Crystal, Space group, System, lab value, Method, Volume [Å3/atom]
alpha-hafnium, -, -, volume = 22.38 Å³/atom (diffraction), GGA-PBEsol, 21.6
ordered Ge₀.₂₅Si₀.₇₅, P3m1, -3% biaxial strain parallel to (0001), -, GGA-PBE, 20.2
zinc-blende boron phosphide, F-43m, +1.5% strain applied along the [111] axis, unstrained BP (F-43m): volume = 11.68 Å³/atom (diffraction), PBE+D3(BJ), 11.6
zinc-blende gallium arsenide, -, +1.5% biaxial strain parallel to (111), unstrained GaAs (F-43m): volume = 22.59 Å³/atom (diffraction), GFN1-xTB (tight binding), 24.6
sodium indate, R-3m, -0.5% strain applied along the [0001] axis, -, GGA-PBEsol, 12.4
GaBAsSb, R3m, +1.6% biaxial strain in the (0001) plane, -, r²SCAN, 21.1
fluorite-type AuGa₂, -, -, volume = 18.57 Å³/atom (diffraction), r²SCAN, 19.0
α-tin, -, -, volume = 34.19 Å³/atom (diffraction), GGA-PBEsol, 35.0